Calculated properties

Na2YBiO4 (P2/m, No. 10) (at 2.5 GPa) was studied in r2SCAN+D3(BJ)-ATM, where its volume equals 13.8 Å³/atom.
Within r2SCAN meta-GGA, Ti3Mo (Cmcm, No. 63) is found to have a volume of 16.4 Å³/atom.
Within PET-OMat-S (machine-learned potential), HfTi4VN6 (P3m1, No. 156) is found to have a volume of 9.8 Å³/atom.
Zn4SeS2Te (Cm, No. 8) (uniaxially strained by +3.6% along [100]) was studied in r2SCAN meta-GGA, where its volume equals 22.8 Å³/atom.
Hg3ZnS2Te2 (Pmm2) (+1.2% biaxial strain in the (001) plane) was studied in r2SCAN+D3(BJ), where its volume equals 28.4 Å³/atom.
Within r2SCAN+SOC, Y2PtTe (R-3m) is found to have a volume of 27.1 Å³/atom.
Cd2Al2Se5 (P-3m1) was studied in r2SCAN+D3(BJ), where its volume equals 24.3 Å³/atom.
Within HSE06+D3(BJ), Hf2TiS5Se (Cm) (+4.5% uniaxial strain along [100]) is found to have a volume of 21.2 Å³/atom.
tungsten thiotetrachloride (P-1, No. 2) was studied in rev-vdW-DF2, where its volume equals 25.6 Å³/atom. In the lab, it shows a volume of 26.27 Å³/atom (diffraction).
AlSiS (R-3m, No. 166) (-0.75% (0001) biaxial strain) was studied in DFT-LDA, where its volume equals 20.7 Å³/atom.
Within r2SCAN+D4, Cs2SI4 (I4/mmm, No. 139) is found to have a volume of 50.7 Å³/atom.
Mo2Ru3RhSi2 (I4mm) was studied in PET-OMat-S (machine-learned potential), where its volume equals 13.7 Å³/atom.
In3Al2As4Sb (R3m, No. 160) was studied in r2SCAN+SOC, where its volume equals 27.4 Å³/atom.
Within HSE06 hybrid DFT, Cd3Zn3S4Se2 (P3m1) is found to have a volume of 23.8 Å³/atom.
Within r2SCAN+rVV10, Ge4I5Br3 (Cm, No. 8) is found to have a volume of 33.5 Å³/atom.
MgCdPb2As4 (I-4, No. 82) was studied in SevenNet-l3i5 (machine-learned potential), where its volume equals 30.5 Å³/atom.